DFT results

Q: What does LDA give for SnBiAs2 in R3m, rhombohedral?
A: The lowest zone-centre optic mode frequency (negative when imaginary) is 38.43 cm⁻¹.

Q: What does MACE-MPA-0 (machine-learned potential) give for NpOs2Si2 in I4/mmm, tetragonal?
A: The enthalpy of formation is -0.45 eV/atom.

Q: What does PBEsol give for Cr4ZnGa in P4/nmm, tetragonal (remark: not the ground state; doubtful)?
A: The elastic stiffness c33 is 260.8 GPa, the elastic stiffness c44 is 79.82 GPa, the largest local spin magnetic moment μ_spin is 1.190 Bohr magnetons, the isotropic Poisson ratio (VRH) is 0.283, the polycrystalline P-wave velocity is 6.223 km s⁻¹ and the shear sound speed (polycrystalline) is 3.422 km s⁻¹.

Q: What does MS-PBEl give for MgIrAgIn in P4_2/mmc, tetragonal?
A: The near-Fermi-level density of states (DOS, window half-width ≈ 0.4 eV) is 0.380 states/eV per atom.

Q: What does SevenNet-l3i5 (machine-learned potential) give for lithium trichlorostannate in Pm, monoclinic (remark: without LO-TO splitting)?
A: The top zone-centre optical mode is 323 cm⁻¹.

Task: estimate the r2SCAN result for BaGe3S4 in Cmmm.
Answer: compression modulus 59 GPa

Q: What does PBEsol+D3(BJ) give for C32H30O8S2 in P-1, triclinic (remark: doubtful: the result may have an error that comes from the set-up or the analysis)?
A: The electron band mass is 4.24 mₑ.

Task: estimate the mTASK result for Ag2AlF5 in Immm.
Answer: computed bandgap energy 3.27 eV

Task: estimate the PBEsol result for RuRhAl4 in Cmmm, orthorhombic.
Answer: average volume per atom 13.8 A^3/atom

Task: estimate the HSE06 result for Au5Zn4Ge in P4/mmm, tetragonal (remark: doubtful: it includes the strain energy of another functional's geometry).
Answer: enthalpy of formation -0.15 eV/atom

Q: What does BEEF-vdW give for Na4Cd4P2BiSb in Pm, monoclinic (+3.38% shear strain between [100] and [010])?
A: The strain energy per atom is 1.544 meV/atom and the σ_shear is 0.519 GPa.

Task: estimate the r2SCAN+D3(BJ) result for Y3InTe6 in R3m.
Answer: D_calc 5.628 g cm⁻³, mean distance to the closest neighbouring atom 2.996 Å, unit cell dimension a 4.332 Å, lattice parameter c 62.48 Å and average Y-site bond length (6 nearest neighbors) 3.087 Å

Q: What does rev-vdW-DF2 give for Mo3WO12 in Cm, monoclinic (+2% biaxial strain in the (001) plane)?
A: The average volume per atom is 12.9 A^3/atom.

Q: What does HSE06 give for Rb4HfSe4 in I-42m, tetragonal (+0.75% biaxial strain in the (001) plane)?
A: The computed bandgap energy is 2.97 eV.

Task: estimate the PBEsol result for Sr4NbSb3O14 in Cm, monoclinic (-1% biaxial strain in the (001) plane).
Answer: strain energy per atom 2.632 meV/atom and avg. in-plane stress (+ = tension) -2.799 GPa

Task: estimate the optB86b-vdW result for carbon dioxide in Cmce, orthorhombic (at 0.5 GPa).
Answer: average volume per atom 13.5 A^3/atom
As measured, CO2 (Pa-3) at ambient pressure has a volume of 14.82 Å³/atom (150 K, diffraction).